DFT results

crystal; space group; case; method; result; measured
(11-20)-oriented hexagonal AuVS2 surface; #187; -; PBE; WF 4.70 eV; -
Si: the Si(001) surface with 1 N and 3 O added, structure f14380; -; -; our DFT code (PBEsol); energy relative to the initial configuration -0.58 eV; -
orthorhombic LiFeSnO4; #74; -; r2SCAN+U; net magnetic moment μ 0.00 μB/atom; -
triclinic HgGa2SeS3; #1; -; HSE06+D3; ΔHf -0.67 eV atom⁻¹; -
NdOCl; P4/nmm; -; r2SCAN (on a learned potential's structures, which DFT didn't relax again where its forces were small, with any size correction from that potential's own relaxations); Em(Cu_i) 0.98 eV; -
orthorhombic Sr2SnP2; #62; -; r2SCAN+rVV10; net magnetic moment μ 0.00 μB/atom; -
orthorhombic Zr2CuGe4; #63; -; r2SCAN; net magnetic moment μ 0.00 μB/atom; -
(001)-oriented tetragonal ZrCuSiAs surface; #129; -; RPBE; "E_ads(H) from RPBE -0.40 eV; RPBE adsorption energy of CH3 0.47 eV; relative adsorption energy Ead(H) − Ead(CH3) at the RPBE level -0.86 eV"; -
monoclinic Zr4Cu7Al4; #6; -; r2SCAN; V/N 15.9 Å^3/atom; -
MoSe2: monolayer MoSe2 with 1 Mo, 1 Ti and 1 H added, structure b249c3; -; -; our DFT code (PBEsol); energy relative to the initial configuration -0.53 eV; -
In4As3P at +0.5% strain; -; -; PBEsol; mixing enthalpy ΔH_mix relative to the binaries 4.3 meV/atom; -
trigonal Al2WO6; #162; -; r2SCAN+rVV10; V/N 9.2 Å^3/atom; -
tetragonal ordered Na0.2Li0.8; #139; -; LDA; ΔHf 0.02 eV atom⁻¹; -
rhombohedral BiI3; -; -; DD-r2SCANH with spin-orbit coupling; difference between the lowest direct and fundamental band gaps (E_dir − Eg) in DD-r2SCANH 0.09 eV; -
monoclinic ordered Rb0.25K0.75Se; #5; hydrogen interstitial defect; r2SCAN+rVV10, against HSE06's band edges; "depth of the donor charge transition level from the CBM 1.88 eV; acceptor level of interstitial hydrogen above the valence-band maximum 0.87 eV; deepest defect transition level, from the nearer of the VBM and CBM 0.87 eV"; -
Y3O4I; P4/mmm; -; r2SCAN; calculated smallest direct band-gap energy Eg,dir 2.23 eV; -
ZnSnCl6; P312; -; r2SCAN+rVV10; calculated band gap 1.81 eV; -
orthorhombic Mg2In; #63; -; r2SCAN; "volumetric mass density 3.97 g cm⁻³; E_coh per atom 2.03 eV atom⁻¹; DOS(EF) 0.37 per eV per atom"; -
monoclinic TaO(PO4); #9; -; r2SCAN; V/N 12.7 Å^3/atom; TaO(PO4) (P21/c): volume 14.08 Å³/atom (diffraction)
AcPt; Fm-3m; -; PBE; net magnetic moment μ 0.00 μB/atom; -
tetragonal ordered CrTe0.5Se0.5; #123; -; r2SCAN; net magnetic moment μ 2.00 μB/atom; -
Au(100)|NiO|NiO|NiO at +1% strain; -; -; VASP (PBE+U); "WF 3.98 eV; ordering energy (ΔE_ord) 57.6 meV; ideal work of separation 0.403 J/m2"; -
rhombohedral BaLaCu3; #166; -; r2SCAN; ΔHf -0.13 eV atom⁻¹; -
monoclinic Rb4CuCl5; #12; -; r2SCAN; high-frequency dielectric constant ε∞ (r2SCAN) 2.34; -